{"formula": "zinc-blende GaSb", "case": "Ga-site Na (Na(Ga)), substitution level 1/16", "xc": "r²SCAN+D3(BJ)", "substitution energy E_sub [eV]": 1.66}
{"formula": "ordered CuIn0.5Al0.5O2", "sg": "#51", "case": "neutral missing In atom (V(In)), 32-atom supercell", "xc": "r²SCAN+D3(BJ)-ATM", "theoretical maximum bandgap in the neighbourhood of the Fermi energy [eV]": 0.738, "theoretical occupied-unoccupied gap [eV]": 0.000}
{"formula": "Y3Mn2Ge7", "sg": "#65", "xc": "r2SCAN meta-GGA", "formation enthalpy [eV atom⁻¹]": -0.45}
{"formula": "RuAsTe", "sg": "#2", "xc": "HSE06 hybrid DFT", "theoretical maximum bandgap in the neighbourhood of the Fermi energy [eV]": 1.705, "theoretical occupied-unoccupied gap [eV]": 1.705}
{"formula": "AgIn2", "sg": "#225", "case": "neutral missing In atom (V(In)), in the indium-rich limit, using a cell of 24 atoms", "xc": "DFT-LDA", "remark": "doubtful: it includes the strain energy of another functional's geometry", "formation energy E_f [eV]": 1.37}
{"formula": "ordered Cd0.8Hg0.2S0.8Se0.2", "sg": "#8", "case": "neutral missing S atom (V(S)) (site 2 of 4), 30-atom host supercell, chemical potentials taken from the elemental phases", "xc": "HSE06 hybrid DFT", "formation energy E_f [eV]": 3.08}
{"formula": "Ba5Ca", "sg": "#123", "xc": "DFT (PBEsol)", "density of states within about 0.2 eV of the Fermi energy [states/eV per atom]": 1.348}
{"formula": "Ti2Co2NiSi4", "sg": "P-3m1", "case": "(11-20) surface, 5.7 Å film", "xc": "HSE06 hybrid DFT", "remark": "doubtful: it includes the strain energy of another functional's geometry", "E_surf [J/m^2]": 1.94}
{"formula": "NiRu7", "sg": "P-6m2", "xc": "MACE-MPA-0 (machine-learned potential)", "G_VRH [GPa]": 173.9, "VRH Young's modulus [GPa]": 442.4, "highest Γ-point phonon frequency of the simulation cell [cm⁻¹]": 206.7, "alloy formation energy referenced to the P63/mmc phases of ruthenium and nickel [meV/atom]": 53.51, "Hill-averaged Poisson ratio": 0.272, "v_L (polycrystal) [km s⁻¹]": 6.872}
{"formula": "Al", "sg": "#139", "case": "Pb at a substitutional site (Pb(Al)), substitution level 1/36", "xc": "TPSS", "remark": "doubtful: it includes the strain energy of another functional's geometry", "substitution energy E_sub [eV]": 1.60}
{"formula": "In3PAs2", "sg": "#4", "xc": "HSE06 hybrid DFT", "theoretical maximum bandgap in the neighbourhood of the Fermi energy [eV]": 0.757, "theoretical occupied-unoccupied gap [eV]": 0.757, "lab value": "In3PAs2 (alloy, F-43m): band gap = 0.7 eV (0 K, transmission edge and photoluminescence)"}
{"formula": "VPt3", "case": "(001) film, film thickness ca. 9 Å, {0001} surface in the underlying hexagonal setting, Pd substitution at the outermost Pt positions", "xc": "HSE06 hybrid DFT", "remark": "doubtful", "WF [eV]": 4.56}
{"formula": "Ba2IrO4", "sg": "#139", "xc": "HISS", "density of states within about 0.4 eV of the Fermi energy [states/eV per atom]": 0.363}
{"formula": "BeZn2SeTe2", "sg": "#156", "case": "(11-20) surface, d_slab = 6.1 Å", "xc": "r2SCAN meta-GGA", "ionization potential [eV]": 5.76}
{"formula": "ordered Mg0.5Zn0.5Se", "sg": "#8", "case": "neutral antisite Mg on the Zn sublattice (Mg(Zn)) (site 2 of 3), 24-atom supercell", "xc": "r2SCAN meta-GGA", "average nearest-neighbor outward relaxation at the defect site [Å]": 0.079, "maximum host-atom displacement Δr_max [Å]": 0.096}
{"formula": "ZrTi2C3", "sg": "#139", "case": "(110) surface, d_slab = 8.9 Å", "xc": "r²SCAN+SOC", "WF [eV]": 4.13}
{"formula": "AgGaSe2", "sg": "#115", "case": "neutral Ar interstitial defect (Ar(i)), 32-atom host supercell, chemical potentials taken from the elemental phases", "xc": "DFT (PBEsol)", "formation energy E_f [eV]": 2.41}
{"formula": "Ir2CoPt", "sg": "P4mm", "case": "Rh substituting for Co, 1 in 8", "xc": "r2SCAN meta-GGA", "remark": "doubtful: it includes the strain energy of another functional's geometry", "substitution energy E_sub [eV]": -0.02}
{"formula": "ordered Zr0.5Ti0.5Zn2", "sg": "#216", "case": "Zn-site Ni (Ni(Zn)), substitution level 1/16", "xc": "r2SCAN meta-GGA", "remark": "doubtful", "net spin magnetization integrated over the cell [μ_B]": 9.975}
{"formula": "BaAlGaSe4", "sg": "#40", "xc": "TASK", "m_e* [m₀]": 0.54}
{"formula": "Sc8CAs3S3", "sg": "#166", "xc": "DFT (PBEsol)", "density of states within about 0.4 eV of the Fermi energy [states/eV per atom]": 0.515}
{"formula": "Sr2SbBr", "sg": "#166", "xc": "r2SCAN meta-GGA", "theoretical energy gap [eV]": 1.39}
{"formula": "AuAlSe2", "sg": "C2/m", "xc": "HSE06 hybrid DFT", "theoretical energy gap [eV]": 1.95}
{"formula": "Ca6PdSb2", "sg": "#189", "case": "Sb-site Bi (Bi(Sb)), substitution level 1/6", "xc": "r2SCAN meta-GGA", "substitution energy E_sub [eV]": 0.39}